At the rVV10 level, monteponite (CdO) shows a mass density of 7.805 g cm⁻³, an average nearest-neighbor distance of 2.390 Å, a lattice parameter along the a axis of 4.781 Å and an average distance from Cd to its 2 nearest neighbors of 2.391 Å. In experiments on it, the density is 8.15 g/cm³ (293 K, crystalline) and a = 4.695 Å (298 K).
According to r2SCAN meta-GGA, monoclinic Na₂LiTaSSe₃ [Cm] has a mass density of 2.690 g cm⁻³, an average nearest-neighbor distance of 2.484 Å, a lattice parameter along the a axis of 10.06 Å, a b-axis length of 9.867 Å, a c of 6.260 Å and a conventional unit cell angle β of 92.76 °.
At the DFT (PBEsol) level, beta-Ti₃Au [Pm3̄n] shows a mass density of 8.825 g cm⁻³, an average nearest-neighbor distance of 2.595 Å, a lattice parameter along the a axis of 5.042 Å and a mean bond length between the Au site and its 12 nearest neighbours of 2.818 Å. Experiment gives Ti3Au (Pm-3n) a = 5.095 Å (A15).
According to r2SCAN meta-GGA, hexagonal V₂N has a mass density of 6.209 g cm⁻³, an average nearest-neighbor distance of 1.982 Å, a lattice parameter along the a axis of 4.874 Å, a c of 4.519 Å and an average distance from V to its 3 nearest neighbors of 1.983 Å. In experiments on it, the density is 5.99 g/cm³ (specific gravity) and a = 4.91, c = 4.55 Å (β, hexagonal, beta phase, range VN0.37 to VN0.493).
According to r2SCAN meta-GGA, orthorhombic ordered Sn₁.₅Si₁.₅Pb [Amm2] has a mass density of 5.837 g cm⁻³, an average nearest-neighbor distance of 2.597 Å, a lattice parameter along the a axis of 4.395 Å, a b-axis length of 8.761 Å, a c of 12.63 Å and an average distance from Sn to its 4 nearest neighbors of 2.755 Å.
According to r2SCAN meta-GGA, monoclinic Ba₂La₂TeS₃ [Cm] has a mass density of 5.202 g cm⁻³, an average nearest-neighbor distance of 3.048 Å, a lattice parameter along the a axis of 14.98 Å, a b-axis length of 4.392 Å, a c of 7.642 Å and a conventional unit cell angle β of 99.79 °.
According to DFT (PBEsol), LiRhIn2 [Fm-3m] has a mass density of 8.494 g cm⁻³, an average nearest-neighbor distance of 2.783 Å, a lattice parameter along the a axis of 6.427 Å and a mean bond length between the Rh site and its 8 nearest neighbours of 2.783 Å.
At the DFT (PBEsol) level, Cs2RhClBr5 [I4mm] shows a mass density of 4.692 g cm⁻³, an average nearest-neighbor distance of 2.697 Å, a lattice parameter along the a axis of 7.264 Å, a c of 10.78 Å and a mean bond length between the Rh site and its 6 nearest neighbours of 2.443 Å.
At the r2SCAN meta-GGA level, rhombohedral K₂PbSe₂O₈ [R3̄m] shows a mass density of 4.783 g cm⁻³, an average nearest-neighbor distance of 1.874 Å, a lattice parameter along the a axis of 5.699 Å, a c of 21.15 Å and a mean bond length between the K site and its 10 nearest neighbours of 2.894 Å. Experimentally, K2PbSe2O8 (R-3m) has a = 5.706, c = 21.134 Å (298 K, powder X-ray diffraction).
At the r2SCAN meta-GGA level, ThCr2Si2-type SrCo₂Si₂ [I4/mmm] shows a mass density of 5.252 g cm⁻³, an average nearest-neighbor distance of 2.432 Å, a lattice parameter along the a axis of 3.904 Å, a c of 10.86 Å and a mean bond length between the Sr site and its 16 nearest neighbours of 3.270 Å. In experiments on it, a = 3.974 Å (powder X-ray diffraction).
At the DFT (PBEsol) level, monoclinic VCu₄ [C2/m] (remark: not the ground state) shows a mass density of 8.605 g cm⁻³, an average nearest-neighbor distance of 2.533 Å, a lattice parameter along the a axis of 7.999 Å, a b-axis length of 3.663 Å, a c of 5.656 Å and a conventional unit cell angle β of 134.7 °.
According to HSE06 hybrid DFT, orthorhombic Ba₂MgSe₃ [Immm] has a mass density of 4.780 g cm⁻³, an average nearest-neighbor distance of 2.990 Å, a lattice parameter along the a axis of 4.337 Å, a b-axis length of 6.461 Å, a c of 13.29 Å and a mean bond length between the Ba site and its 6 nearest neighbours of 3.241 Å.
At the r2SCAN meta-GGA level, hexagonal ScSnN [P6̄m2] shows a mass density of 5.637 g cm⁻³, an average nearest-neighbor distance of 2.398 Å, a lattice parameter along the a axis of 3.345 Å, a c of 10.80 Å and an average Sn-site bond length (first coordination sphere) of 3.119 Å.
At the r2SCAN meta-GGA level, rhombohedral ordered Hg₀.₈Mg₀.₂S [R3m] shows a mass density of 6.467 g cm⁻³, an average nearest-neighbor distance of 2.531 Å, a lattice parameter along the a axis of 4.159 Å, a c of 50.76 Å and a mean bond length between the Mg site and its 4 nearest neighbours of 2.482 Å.
At the r2SCAN meta-GGA level, orthorhombic Mg₂CdZnTeSe₃ [Pmm2] shows a mass density of 4.444 g cm⁻³, an average nearest-neighbor distance of 2.552 Å, a lattice parameter along the a axis of 4.286 Å, a b-axis length of 8.522 Å, a c of 6.045 Å and an average distance from Te to its 4 nearest neighbors of 2.703 Å.
According to r2SCAN+D3(BJ), orthorhombic ordered ZnBr₀.₅Cl₁.₅ [Fmm2] has a mass density of 3.503 g cm⁻³, an average nearest-neighbor distance of 2.299 Å, a lattice parameter along the a axis of 7.417 Å, a b-axis length of 7.417 Å, a c of 21.86 Å and an average distance from Cl to its 2 nearest neighbors of 2.280 Å.